Simulation summary

DFT-PBEsol gives B2 cesium iodide a shear modulus (Hill average) of 7.93 GPa, a Young's modulus (Hill average) of 19.72 GPa, an elastic constant C11 of 24.95 GPa, an elastic constant C12 of 6.76 GPa, an elastic constant C44 of 7.23 GPa and a highest zone-centre vibration of the computed cell of 66.84 cm⁻¹. Measurements on CsI (Pm-3m) find a shear modulus of 7.3 GPa (CsCl type), a Young's modulus of 18 GPa (cubic, 293 K, polycrystal average from single-crystal data), a C11 of 24.5 GPa (CsCl type, single crystal, 298 K), a C12 of 6.61 GPa (CsCl type, single crystal, 298 K) and a C44 of 6.2 GPa (single crystal, 293 K, ultrasonic). GW (G₀W₀@PBE) predicts that tetragonal barium peroxide in I4/mmm, No. 139 (+4.5% [110]/[001] shear strain) has a theoretical band gap of 3.9 eV. DFT-PBEsol gives GaAl2P2N in I-4m2 a mean electron effective mass of 0.11 m_e. DFT-PBE predicts that cubic Li₈Se₃S in Pm3̄m, No. 221 has a transverse speed of sound in a polycrystal of 3.277 km/s and an elastic Debye temperature of 414.7 K. DFT-PBE gives cubic Pb₄Te₃Se in Pm3̄m, No. 221 a theoretical band gap of 0.2 eV. DFT-PBEsol predicts that tetragonal boron arsenate (BAsO₄) in I4̄, No. 82 (in the unit cell of BPO₄) (remark: doubtful) has a hole mass (harmonic mean over directions) of 2.281 m_e. DFT-PBE predicts that wurtzite BP in P63mc (+1% biaxial strain in the (0001) plane) has a theoretical smallest direct gap of 2.672 eV. When BP (F-43m) is measured, the smallest direct gap is 4.25 eV (film, photo- and electroreflectance). DFT-PBEsol gives tetragonal IrPtAg₂ in P4/mmm, No. 123 a longitudinal speed of sound in a polycrystal of 4.093 km/s, a transverse speed of sound in a polycrystal of 1.761 km/s and an elastic Debye temperature of 237.6 K. DFT-PBEsol predicts that rock-salt quicklime in Fm3̄m, No. 225 has a bulk modulus of 116 GPa. In the lab, CaO (Fm-3m) shows a bulk modulus of 111 GPa (halite, static compression). DFT-PBEsol gives K3OI in Pm-3m (at 6 GPa) a mean electron effective mass of 0.31 m_e. DFT-r2SCAN gives C15 LaMg₂ an electron-phonon coupling constant λ of 0.542 and an electrons' mean free path at 300 K of 3.810 nm. optB88-vdW predicts that tetragonal Ga₂AlAs₂Sb in I4̄m2, No. 119 has a volume of 26 Å³/atom. GW (G₀W₀@PBEsol) gives beta-lithium antimonide (ε_[110] = -1.6%, uniaxial) a theoretical smallest direct gap of 3.250 eV. Experiment gives Li3Sb (Fm-3m) a smallest direct gap of 3.1 eV (film, optical). PBE0 gives Al2AsSb in P-4m2 a theoretical band gap of 2.0 eV. PET-OMAD-S (machine-learned potential) predicts that rhombohedral perovskite KO₃Nb has a bulk modulus of 123 GPa. As measured, KO3Nb (orthorhombic, Amm2) has a bulk modulus of 143 GPa (300 K, isothermal, Murnaghan fit up to 12 GPa, X-ray diffraction under pressure). DFT-r2SCAN gives half-Heusler MgCuSn a density of states within about 0.2 eV of the Fermi level of 0.330 states/eV per atom and a mean Fermi velocity of 10.29 10⁵ m/s. HSE06@PBE gives half-Heusler lithium zinc arsenide (biaxially strained by -3% in the (001) plane, cell otherwise fixed) a theoretical band gap of 1.5 eV. When unstrained LiZnAs (F-43m) is measured, the band gap is 1.51 eV (300 K, optical absorption edge). DFT (LDA) gives rhombohedral MgZnO₂ in R3̄m, No. 166 (biaxially strained by +4.5% in the (0001) plane, cell otherwise fixed) an energy relative to the unstrained cell of 47.18 meV/atom and a mean in-plane stress, positive in tension of 16.92 GPa. DFT-PBEsol gives WC-type vanadium mononitride an elastic Debye temperature of 1069 K. Measurements on VN (Fm-3m) find a Debye temperature of 420 K (calorimetric). rSCAN gives Ga2AlAs3 in I-4m2 a volume of 23 Å³/atom. DFT-r2SCAN predicts that A15 V₃Co has a formation energy of -0.2 eV/atom. DFT-PBEsol predicts that cubic aluminum antimonide (AlSb) in F4̄3m, No. 216 (at p = 8 GPa) has a bulk modulus of 86 GPa. Measurements on AlSb (F-43m) at ambient pressure find a bulk modulus of 59.3 GPa (single crystal, 300 K). DFT-PBEsol predicts that wurtzite zinc sulphide (at p = 2.5 GPa) has an elastic constant C13 of 57.55 GPa, an elastic constant C33 of 161.3 GPa, an elastic constant C44 of 27.61 GPa, a Poisson's ratio (Hill average) of 0.335, a longitudinal speed of sound in a polycrystal of 5.568 km/s and a transverse speed of sound in a polycrystal of 2.776 km/s. Measurements on ZnS (P63mc) at ambient pressure find a C13 of 45 GPa (single crystal, ultrasonic), a C33 of 140 GPa (single crystal, ultrasonic), a C44 of 29 GPa (single crystal, ultrasonic) and a Poisson's ratio of 0.31 (single crystal). Measurements on ZnS (sphalerite, F-43m) at ambient pressure find a longitudinal speed of sound of 5.31 km/s and a transverse speed of sound of 2.56 km/s. revPBE predicts that O3-NaRhO₂ (biaxially strained by -4.5% in the (0001) plane, cell otherwise fixed) has a mean electron effective mass of 0.82 m_e.